DFT results

- NaFeN in P63mc, hexagonal, (10-10) plane strained biaxially by -0.5%: PBEsol calculated energy band gap 0.28 eV
- Fe2Co3Pt3 in P-4m2, tetragonal, uniaxial strain ∥ [001]: +2.4%: MACE-MPA-0 (machine-learned potential) E_strained − E_unstrained 4.394 meV atom⁻¹, uniaxial stress σ (positive in tension) 4.555 GPa
- CaSrTi2O6 in Fm-3m: LDA ν_VRH 0.250, polycrystalline longitudinal sound velocity 8.810 km/s, polycrystalline shear wave velocity 5.085 km/s, elastic-constant Debye temperature TD 749.2 K
- epsilon-FeSi in P213, cubic: PET-OMat-S (machine-learned potential) (remark: without LO-TO splitting) highest phonon wavenumber at q = 0 (without LO–TO splitting) 467 cm-1; vs observed: highest zone-centre phonon 436 cm⁻¹ (cubic B20, Raman scattering)